First-principles data

brownmillerite Ca2Fe2O5; r2SCAN meta-GGA; cell parameter a 5.428 Å; lattice constant b 14.683 Å; unit cell dimension c 5.576 Å; vs measured: a = 5.425, b = 14.784, c = 5.593 Å (300 K, diffraction, on the paper's own axes)
spinel LiTi2O4; RPBE; cell parameter a 8.523 Å; vs measured: a = 8.405 Å (spinel, powder X-ray diffraction)